PBEsol gives the (010) facet of Ba₂LaO₆Ta [C2/m, No. 12] (9.1 Å film) a ⟨dNN⟩ of 2.141 angstrom, a slab thickness d between the centres of the outermost atoms of 8.487 angstrom and a shortest interatomic distance of 1.864 angstrom.
PBE gives a neutral vacant Al site in L21 AlNbRu₂ (32-atom cell) an electronic density of states near the Fermi level (within about 0.4 eV) of 0.367 states/eV per atom.
r2SCAN gives a neutral P-on-Ga antisite in AlGaP2 [P-4m2] (32-atom cell, from the pure elements) (remark: doubtful: it includes the strain energy of another functional's geometry) a defect formation energy of 3.02 eV.
PBEsol predicts that the (110) facet of indium bismuthide (InBi) [F4̄3m, No. 216] (4.8 Å film) has an ionization potential of 4.42 eV.
PBE predicts that lithium sodium carbonate (NaLiCO₃) [C2/m, No. 12] has an ω_max(Γ) of the simulation cell of 1423 cm⁻¹.
r2SCAN gives ordered K₀.₅Na₀.₅InTe₂ [I422, No. 97] a computed band gap of 1.20 eV.
r2SCAN gives the (110) facet of body-centered cubic vanadium (12.6 Å film) an electronic density of states near the Fermi level (within about 0.2 eV) of 1.533 states/eV per atom.
WC gives the (001) facet of ε-dititanium nitride (9.1 Å film) an electronic density of states near the Fermi level (within about 0.2 eV) of 0.890 states/eV per atom.
In experiments on ZnO (P63mc), the band gap is 3.2 eV (bulk). HSEsol predicts that zinc oxide (ZnO) [P4₂/mnm, No. 136] has a computed largest gap near EF of 2.395 eV and a computed energy of the lowest unoccupied state relative to the highest occupied state of 2.395 eV.
In experiments on the (100) surface of Ga2O3 (C2/m), the electron affinity is 4 eV (single crystal, (100) face, photoemission spectroscopy). PBE gives the (100) facet of beta-gallium oxide [C2/m, No. 12] (17.9 Å film) an EA of 4.73 eV.
LDA gives a Sb atom occupying a Ni lattice site in nickel cobalt sulfide (NiCo₂S₄) [I4₁/amd, No. 141] (1 in 4) an electronic density of states near the Fermi level (within about 0.4 eV) of 0.479 states/eV per atom.
r2SCAN predicts that MgGeO2 [Pnma] has a lattice parameter a of 6.362 angstrom, a cell length b of 3.362 angstrom, a lattice parameter c of 10.00 angstrom, a mass per unit volume of 4.002 g/cm^3, a ⟨dNN⟩ of 1.904 angstrom and a shortest interatomic distance of 1.831 angstrom.
PBEsol gives a Zn atom occupying a Pd lattice site in NdPd₂Si₂ [I4/mmm, No. 139] (under +1.6% of biaxial strain in the (001) plane, 25% Zn) a lattice parameter a of 4.203 angstrom, a lattice parameter c of 9.908 angstrom, an average distance from the dopant site to its 4 nearest neighbors of 2.495 angstrom and a relative change in mean atomic volume of 0.242 %.
AM05 predicts that a neutral vacant In site (site 3 of 4) in ordered InP₀.₂₅As₀.₇₅ [R3m, No. 160] (32-atom cell, from the pure elements) (remark: doubtful: it includes the strain energy of another functional's geometry) has a defect formation energy of 3.86 eV.
PBE gives a Zr atom occupying an Y lattice site in CoGa₅Y [P4/mmm, No. 123] (1 in 4) an electronic density of states near the Fermi level (within about 0.4 eV) of 0.350 states/eV per atom.
In the lab, NaNbO3 (orthorhombic perovskite, Pbcm) shows a formation enthalpy of -1299 kJ/mol (powder, 298 K, oxide melt solution calorimetry with thermochemical cycle). PBE gives tetragonal NaNbO3 [P4/mbm] a formation energy per atom of -2.51 eV/atom.